Formula  Symmetry  Case  Functional  Remark  Result  measured
Ca2CuFeO4  P4/mmm  -  PBE  -  net magnetic moment 0.37 μB/atom  -
sigma-Ni₂P₂O₇  -  under biaxial strain of +1% in the (001) plane  PBE+U  not the ground state  net magnetic moment 0.36 μB/atom  -
L12 Cu₃Au  -  in the unit cell of Co₃Au  PET-OMat-S (machine-learned potential)  -  bulk modulus 189 GPa  unstrained Cu3Au (Pm-3m): bulk modulus = 152 GPa
MnBiTe₃  #12  strained +4.5% in shear between [001] and [010]  LDA  -  largest spin moment on one atom 3.417 μB  -